{"formula": "TiNiGe2Si2", "sg": "C2", "case": "at 5 GPa", "xc": "LDA", "V/N [Å^3/atom]": 13.3}
{"formula": "BaAl2Te4", "sg": "I422", "xc": "PET-OMat-S (machine-learned potential)", "V/N [Å^3/atom]": 36.7, "experimental value": "BaAl2Te4 (P4/nbm): volume 34.77 Å³/atom (diffraction)"}
{"formula": "GaAlAs2", "sg": "P3m1", "xc": "PBEsol", "V/N [Å^3/atom]": 22.8}
{"formula": "Ca2Mg4PBi3", "sg": "Cm", "xc": "PET-MAD-S 1.6+D3(BJ) (machine-learned potential)", "V/N [Å^3/atom]": 27.3}
{"formula": "CaO2", "sg": "I4/mmm", "xc": "LDA", "V/N [Å^3/atom]": 11.3}
{"formula": "CuIn2", "sg": "Cmmm", "xc": "LDA", "V/N [Å^3/atom]": 19.2}
{"formula": "zirconium titanate", "sg": "Pnc2", "xc": "PBE", "V/N [Å^3/atom]": 11.7}
{"formula": "wurtzite AlP", "sg": "P63mc", "xc": "GFN1-xTB (tight binding)", "V/N [Å^3/atom]": 21.5}
{"formula": "CaCu5-type LaCu5", "xc": "LAK", "V/N [Å^3/atom]": 16.6}
{"formula": "YNiGe3", "sg": "Cmmm", "xc": "PBE", "V/N [Å^3/atom]": 18.2}
{"formula": "Hf2Zr2C3N", "sg": "R-3m", "case": "+0.5% biaxial strain in the (0001) plane", "xc": "r²SCAN", "V/N [Å^3/atom]": 12.6}
{"formula": "Fe7Co6Ni", "sg": "P2/m", "case": "-1% biaxial strain in the (001) plane", "xc": "PBE", "V/N [Å^3/atom]": 11.4}